compound	space group	system	functional	remark	result	observed
Na₂AgSb	Cmcm	-	r2SCAN	-	lowest zone-centre optic mode frequency (negative when imaginary) 49.93 1/cm; direction-averaged lattice contribution to the thermal conductivity at 300 K 1.293 W/(m·K); κl,avg (300 K, no isotope scattering) 1.295 W/(m·K)	-
PdAu₄Sn	C2/m	+1.5% biaxial strain in the (010) plane	PBEsol	-	lowest zone-centre optic mode frequency (negative when imaginary) 44.53 1/cm	-
Mn₂N	P6₃/mmc	at 2 GPa	PET-OMat-S (machine-learned potential)	-	lowest zone-centre optic mode frequency (negative when imaginary) 168.9 1/cm	-
SrSc2O4	Ama2	-	PBEsol	-	lowest zone-centre optic mode frequency (negative when imaginary) -51.88 1/cm; direction-averaged optical dielectric constant 3.521; zero-frequency electronic refractive index (directional average) 1.876	-
CuAuAgIn	P4₂/mmc	-	SevenNet-0 (machine-learned potential)	-	lowest zone-centre optic mode frequency (negative when imaginary) 34.13 1/cm	-
MgFePt₂	P4/mmm	-0.5% biaxial strain in the (001) plane	SevenNet-l3i5 (machine-learned potential)	doubtful: it relaxed to a cell whose proportions differ from the given one's by over 8%	lowest zone-centre optic mode frequency (negative when imaginary) 68.72 1/cm	-
Na₂SrPbCl₆	R3	-	PBEsol	-	lowest zone-centre optic mode frequency (negative when imaginary) 60.27 1/cm; direction-averaged optical dielectric constant 3.062; zero-frequency electronic refractive index (directional average) 1.750; optical birefringence (extraordinary minus ordinary) -0.012	-
MoAu₆Al	P4/mmm	-	PBEsol	not the ground state	lowest zone-centre optic mode frequency (negative when imaginary) 40.87 1/cm	-
Lu₅YO₉	P31m	-	PBEsol	-	lowest zone-centre optic mode frequency (negative when imaginary) 76.13 1/cm; direction-averaged optical dielectric constant 4.609; direction-averaged lattice contribution to the thermal conductivity at 300 K 3.103 W/(m·K); lattice thermal conductivity κ⊥ (normal to c) at 300 K 3.296 W/(m·K); phonon thermal conductivity along the c-axis at 300 K 2.718 W/(m·K); κl,avg (300 K, no isotope scattering) 3.105 W/(m·K)	-
ordered RuGa₀.₅Al₀.₅	Fm3̄m	on the lattice of Co2GaAl	PBEsol	-	lowest zone-centre optic mode frequency (negative when imaginary) 253.7 1/cm	-
AgAuCl₄	C2/c	-1% biaxial strain in the (001) plane	rVV10	-	lowest zone-centre optic mode frequency (negative when imaginary) 28.91 1/cm	-
LaAu₂Sn₂	I4/mmm	-	r2SCAN	-	lowest zone-centre optic mode frequency (negative when imaginary) -41.71 1/cm	-
W₂N	P6₃/mmc	-	PET-MAD-S 1.6 (machine-learned potential)	-	lowest zone-centre optic mode frequency (negative when imaginary) 89.23 1/cm	-
In₂AlP₂As	I4̄m2	+1.6% biaxial strain in the (001) plane	PET-OMAD-S+D3(BJ) (machine-learned potential)	-	lowest zone-centre optic mode frequency (negative when imaginary) 52.88 1/cm; direction-averaged lattice contribution to the thermal conductivity at 300 K 16.79 W/(m·K); lattice thermal conductivity κ⊥ (normal to c) at 300 K 19.62 W/(m·K); κl,avg (300 K, no isotope scattering) 16.81 W/(m·K)	-
Cs₅H₄F	C2/m	-	PBEsol	-	lowest zone-centre optic mode frequency (negative when imaginary) 34.75 1/cm	-
Ruddlesden–Popper Sr₃Ti₂O₇	I4/mmm	+2.25% shear strain between [100] and [001]	r²SCAN+D3(BJ)	-	lowest zone-centre optic mode frequency (negative when imaginary) 89.06 1/cm; direction-averaged optical dielectric constant 4.908; zero-frequency electronic refractive index (directional average) 2.215	unstrained Sr3Ti2O7 (I4/mmm): electronic permittivity 4.7 (powder, infrared reflectivity fit)
Cu2InAlS4	I-42m	-	AM05	-	lowest zone-centre optic mode frequency (negative when imaginary) 72.17 1/cm	-
Mg₂GaPN₄	Pmn2₁	+1.6% biaxial strain in the (001) plane, other dimensions held	r2SCAN	-	lowest zone-centre optic mode frequency (negative when imaginary) 155.6 1/cm; direction-averaged optical dielectric constant 4.428; zero-frequency electronic refractive index (directional average) 2.104	-
InAlP2	P-4m2	-	PBEsol	-	lowest zone-centre optic mode frequency (negative when imaginary) 58.94 1/cm	-
HfTaNbC₃	P3̄m1	-	PET-OMat-S (machine-learned potential)	-	lowest zone-centre optic mode frequency (negative when imaginary) 72.46 1/cm	-
SrCaNBr	R3̄m	on the lattice of SrCaNI	LDA	-	lowest zone-centre optic mode frequency (negative when imaginary) 40.80 1/cm	-
ordered Mg₀.₅Zn₀.₅S₀.₂₅Te₀.₇₅	Pmm2	+2% uniaxial strain along [100]	PBEsol	-	lowest zone-centre optic mode frequency (negative when imaginary) 45.20 1/cm	-
Pt₇Ni₂	P3̄1m	+2.4% biaxial strain in the (11-20) plane, other dimensions held	MEAM (force field)	-	lowest zone-centre optic mode frequency (negative when imaginary) 65.20 1/cm	-
Cd3HgS3Te	R3m	-	vdW-DF	-	lowest zone-centre optic mode frequency (negative when imaginary) 19.85 1/cm	-